DFT results

## RbLiCrO4 (space group P63), N substituting for O (5-fold site), 1 in 24
DFT (r2SCAN) results
remark: doubtful: the cell's symmetry or starting geometry may have kept it from a lower structure
computed E_gap (HOMO-LUMO): 0.000 eV

## TiAs (space group P2_13), (001) slab, t_film = 7.5 Å
DFT (r2SCAN) results
surface formation energy: 0.4 J/m²

## Sr2PdIn2 (space group C2/m)
DFT (r2SCAN) results
volume: 30 Å³/atom

## CaHfCu4Al2 (space group P-6m2), substitutional Mo impurity at the Hf site, 1 out of 4
AM05 results
near-Fermi-level density of states (DOS, window half-width ≈ 0.4 eV): 0.431 states/eV per atom

## Lu2C3N6 (space group R32)
hybrid DFT (HSE06) results
E_f: -0.8 eV atom⁻¹

## wurtzite-derived Mg2PN3, substitutional Fe impurity at the P site, 1 out of 6
DSH results
remark: doubtful: the run may have ended in a false, metastable or unconverged electronic or spin state
computed widest gap in the density of states around EF: 2.483 eV
computed E_gap (HOMO-LUMO): 2.483 eV
cell spin magnetic moment: 1 μB
maximum local spin moment: 2.191 μB
measured: undoped Mg2PN3 (Cmc21): band gap 5.3 eV (powder, N K-edge X-ray emission and absorption spectroscopy)

## Mg2Mo3O8 (space group P6_3mc), substitutional Te impurity at the Mo site, 1 out of 6
r2SCAN+rVV10 results
remark: doubtful: a label or description may not fit the structure that was computed
computed widest gap in the density of states around EF: 0.230 eV
computed E_gap (HOMO-LUMO): 0.000 eV

## Ca2ScAg3 (space group P4/mmm)
r2SCAN+D3(BJ) results
near-Fermi-level density of states (DOS, window half-width ≈ 0.4 eV): 0.679 states/eV per atom

## Hf4S (space group P2/c)
DFT (LDA) results
computed bandgap energy: 0.0 eV

## ScInAl2N4 (space group Pmm2), neutral N vacancy (site 1 of 4), 32-atom supercell, referenced to the pure elements
TM results
remark: doubtful: it includes the strain energy of another functional's geometry
energy of formation: 3.3 eV

## Pb3TeO4I2 (space group Amm2)
r2SCAN+rVV10 results
remark: doubtful
directional harmonic mean hole mass ⟨1/mh*⟩⁻¹: 1.151 m_e

## HfZrRuSi2 (space group C2/m)
DFT (PBEsol) results
volume: 16 Å³/atom

## ZrAlMoN3 (space group I4mm), (110) slab, t_film = 4.3 Å
DFT (LDA) results
surface formation energy: 1.6 J/m²

## In2Al2GaAs4Sb (space group Imm2)
hybrid DFT (HSE06) results
D_calc: 4.919 g/cm^3
mean distance to the closest neighbouring atom: 2.506 Å
a-axis lattice constant: 4.196 Å
lattice parameter b: 21.00 Å
c-axis lattice parameter: 5.935 Å
average nearest-neighbor distance around Ga (CN = 4): 2.550 Å

## CoPdCuSn (space group P3m1), substitutional Al impurity at the Co site, 1 out of 9
DFT (r2SCAN) results
near-Fermi-level density of states (DOS, window half-width ≈ 0.4 eV): 0.749 states/eV per atom

## MgC2 (space group P42/mnm), Sn substituting for Mg, 1 in 8
hybrid DFT (HSE06) results
substitution energy: 4.4 eV